First-principles data

Measurements on NbSi2 (P6222) find a volume of 14.60 Å³/atom (diffraction). Within HSE06 hybrid DFT, C40 NbSi2 (P6222) is found to have a volume per atom of 14.4 Å³/atom.
In experiments on Ca (Fm-3m), the longitudinal speed of sound is 4180 m/s (α (Cu type, fcc)), the transverse speed of sound is 2210 m/s (fcc (A1), 348 K) and the Debye temperature is 230 K (compiled low-temperature limit). Within revPBE+D3, alpha-calcium metal is found to have a speed of sound for longitudinal waves of 4.15 km/s, a transverse sound velocity of 2.23 km/s and a θD of 210 K.
Within G0W0 from PBE, Tl₄Nb₂S₁₁ (P1̄, no. 2) (using the r2SCAN-rVV10 relaxed structure) is found to have a calculated energy band gap of 2.00 eV.
As measured, ZnTe (F-43m) has a refractive index of 2.93 (cubic, point group -43m, single crystal, at 690 nm). sphalerite zinc telluride (using the r2SCAN-rVV10 relaxed structure) was studied in r²SCAN+rVV10 with independent particles and HSE06's gap, at long wavelengths, where its index of refraction equals 2.73 and its linear birefringence equals 0.000.
Within HSE06 hybrid DFT, full-Heusler Pd₂TiSn is found to have a magnetization M of 0.00 Bohr magnetons per atom.
In the lab, CaB6 (Pm-3m) shows a volume of 10.17 Å³/atom (diffraction). CaB6 (Pm-3m) was studied in rev-vdW-DF2, where its volume per atom equals 10.1 Å³/atom.
Measurements on Ag8SnSe6 (Pmn21) find a = 11.07 Å (β', 298 K, on the paper's own axes). Within vdW-DF-cx, orthorhombic Ag₈SnSe₆ (remark: it relaxed far from the starting structure) is found to have a length of lattice vector a of 7.973 Å, a cell parameter along the b axis of 7.700 Å and a c-axis lattice parameter of 10.869 Å.
Within RPA, L12 ScRh₃ (with r2SCAN cell and atomic positions) is found to have a cohesive energy of 5.82 eV atom⁻¹.
Experiment gives GdN (Fm-3m) a smallest direct gap of 1.49 eV (film, 80 nm, 300 K, optical absorption). Within B3LYP, GdN (Fm-3m) is found to have a calculated minimum direct band gap of 1.08 eV.
When Cd3P2 (P42/nmc) is measured, a = 8.74, c = 12.28 Å (D5_9). alpha-tricadmium diphosphide (P4₂/nmc, no. 137) was studied in HSE06 hybrid DFT, where its length of lattice vector a equals 8.798 Å.
Measurements on SbI3 (R-3) find a band gap of 2.3 eV. Within QSGW, rhombohedral antimony(III) iodide (R3̄, no. 148) (using the r2SCAN-rVV10 relaxed structure) is found to have a calculated energy band gap of 3.29 eV.
γ-silver tungsten oxide (Fd3̄m, no. 227) was studied in rVV10, where its volume per atom equals 15.0 Å³/atom.
SrGeO3 (Pm-3m) was studied in BEEF-vdW, where its C33 equals 267 GPa, its C44 equals 140 GPa and its C66 equals 140 GPa.
When SrSeO4 (P21/c) is measured, the formation enthalpy is -1143 kJ/mol (298 K). Within PBE+D3, monazite-type strontium selenate is found to have a formation energy from the elements of -1.76 eV atom⁻¹.
As measured, ZrMo2 (Fd-3m) has a = 7.58 Å (diffraction). Within r2SCAN meta-GGA, C15 ZrMo₂ is found to have a length of lattice vector a of 7.592 Å.
As measured, CeFe4P12 (Im-3) has a band gap of 0.15 eV (optical spectroscopy). Within rev-vdW-DF2, filled skutterudite CeFe₄P₁₂ (Im3̄, no. 204) is found to have a calculated energy band gap of 0.46 eV.